Computed values

WC gives AgCu₃ScMg in R3m (remark: doubtful: it includes the strain energy of another functional's geometry) a formation enthalpy of -0.18 eV/atom. DFT-PBEsol predicts that Ni₃Nb₂Mg in P4/mmm has a volume of 13.7 Å3/atom. DFT-PBEsol predicts that Ti4Pt4Sn3Si in Pmm2 has a G_VRH of 63.98 GPa, a VRH-averaged elastic modulus E of 169.0 GPa, a ν_VRH of 0.320, a polycrystalline longitudinal sound velocity of 4.914 km s⁻¹ and a transverse acoustic velocity vT in polycrystalline form of 2.526 km s⁻¹. PET-OMat-S (machine-learned potential) predicts that KCsSe in P4₂/mmc (remark: without LO-TO splitting) has a highest phonon wavenumber at q = 0 (without LO–TO splitting) of 113 1/cm. evGW0@r²SCAN predicts that Ga3AlAs3Sb in R3m has a theoretical energy band gap of 1.11 eV. r²SCAN+D3(BJ) gives GaInTe₃ in Cmc2₁ a formation enthalpy of -0.38 eV/atom. DFT-PBEsol gives TiGa2Al in I-4m2 a θD from the mean sound velocity of 510.9 K. DFT-PBEsol predicts that cubic strontium fluoride in Fm3̄m (fluorite (C1) input geometry) has a bulk modulus B of 74 GPa. In the lab, it shows a bulk modulus of 74 GPa. mBEEF gives Pd₈Mo₃Nb in C2/m a mean density of states in a window of roughly ±0.4 eV centred on EF of 0.588 states/eV per atom. PET-OMat-S+D3(BJ) (machine-learned potential) gives Al₂In₃P₃Sb₂ in R3m a G_VRH of 26.51 GPa, a VRH-averaged elastic modulus E of 68.95 GPa, an elastic constant C11 of 94.76 GPa, an elastic constant C12 of 39.34 GPa, an elastic constant C13 of 34.44 GPa and an elastic constant C33 of 113.3 GPa. DFT-PBEsol predicts that LiGaSe2 in I-42d has a volume of 23.0 Å3/atom. When LiGaSe2 (Pna21) is measured, the volume is 22.98 Å³/atom (diffraction). PET-OMat-S (machine-learned potential) gives AlGaNAs in R3m a formation enthalpy of -0.30 eV/atom. AM05 predicts that PtB (platinum monoboride) in I4/mmm has a mean density of states in a window of roughly ±0.4 eV centred on EF of 0.112 states/eV per atom. DFT-HSE06 predicts that ferruccite (sodium tetrafluoroborate) (under an applied pressure of 1.5 GPa) has a theoretical direct band gap of 10.78 eV. DFT-HSE06 predicts that Ir₂NiCo₉ in P6̄2m (remark: doubtful: the run may have ended in a false, metastable or unconverged electronic or spin state) has a mean density of states in a window of roughly ±0.4 eV centred on EF of 0.303 states/eV per atom, a spin polarisation near the Fermi level of -21.30 %, a largest local magnetic moment (spin contribution) of 2.205 Bohr magnetons and a formation energy referenced to the P6̄m2 phases of Co₃Ni and Co₃Ir of -11.87 meV per atom. r²SCAN+rVV10 gives MoSnS₃Te in P3m1 a lowest optical phonon frequency at Γ (imaginary shown as negative) of -45.30 1/cm. Stillinger-Weber (force field) gives Zn₄SSe₂Te in I4̄2m a G_VRH of 33.50 GPa, a VRH-averaged elastic modulus E of 87.62 GPa, an elastic constant C11 of 109.3 GPa, an elastic constant C12 of 55.89 GPa, an elastic constant C13 of 60.21 GPa and an elastic constant C33 of 113.5 GPa. DFT-PBEsol gives 4H-silver in P6₃/mmc a volume of 16.7 Å3/atom. As measured, it has a volume of 18.04 Å³/atom (diffraction). MACE-MPA-0 (machine-learned potential) gives Zn₂AuNb in Cmmm (remark: doubtful: it relaxed to a cell whose proportions differ from the given one's by over 8%) a volume of 16.1 Å3/atom. MACE-MPA-0 (machine-learned potential) gives TiMnRu2 in P4/mmm a lowest optical phonon frequency at Γ (imaginary shown as negative) of 146.0 1/cm. optB88-vdW gives PtW in Pmma (keeping the TaPt lattice) a mean density of states in a window of roughly ±0.2 eV centred on EF of 0.745 states/eV per atom and a mean Fermi velocity ⟨vF⟩ of 3.679 10⁵ m/s. GFN1-xTB (tight binding) predicts that MgAg₂I₄ in P4̄2m has a harmonic average of the effective mass of holes over crystal directions of 0.920 mₑ, a G_VRH of 6.67 GPa, a VRH-averaged elastic modulus E of 17.47 GPa, an elastic constant C11 of 20.52 GPa and an elastic constant C12 of 11.48 GPa. DFT-PBEsol predicts that ZrNbCN in P21/m has a lowest optical phonon frequency at Γ (imaginary shown as negative) of 149.9 1/cm, an electron-phonon coupling strength λ of 0.617 and an average distance an electron travels between collisions at 300 K of 5.036 nm. DFT-r2SCAN predicts that Zn₃CdSe₃Te in R3m has a formation enthalpy of -0.73 eV/atom. DFT (LDA) predicts that AlHfC₂ in P4/mmm has a mean density of states in a window of roughly ±0.2 eV centred on EF of 0.583 states/eV per atom and a mean Fermi velocity ⟨vF⟩ of 4.494 10⁵ m/s. DFT-PBEsol gives ZnPt₃O₆ in Cmmm a formation enthalpy of -0.78 eV/atom. MEAM (force field) gives VNi5 in C2/m (+1% uniaxial strain along [001]) (remark: without LO-TO splitting) a highest phonon wavenumber at q = 0 (without LO–TO splitting) of 438 1/cm. DFT-HSE06 predicts that B5P3Sb2 in R3m (+3% biaxial strain in the (0001) plane, other dimensions held) has a theoretical direct band gap of 1.522 eV, an energy difference ΔE with respect to the unstrained lattice of 27.05 meV per atom and a ⟨σ∥⟩ (tension positive) of 9.626 GPa. rSCAN gives CsS in P6̄m2 a volume of 39.5 Å3/atom. In the lab, CsS (Immm) shows a volume of 43.97 Å³/atom (diffraction). SevenNet-l3i5 (machine-learned potential) gives SnPb₄S₃Se₂ in Imm2 (-3% (100) biaxial strain) an energy difference ΔE with respect to the unstrained lattice of 13.65 meV per atom and a ⟨σ∥⟩ (tension positive) of -2.726 GPa. EAM (force field) gives B11 AgTi in P4/nmm (+2.4% shear deformation between [100] and [001]) a lowest optical phonon frequency at Γ (imaginary shown as negative) of 82.67 1/cm. DFT-r2SCAN predicts that HfZr3CN2 in Imm2 has a formation enthalpy of -1.43 eV/atom.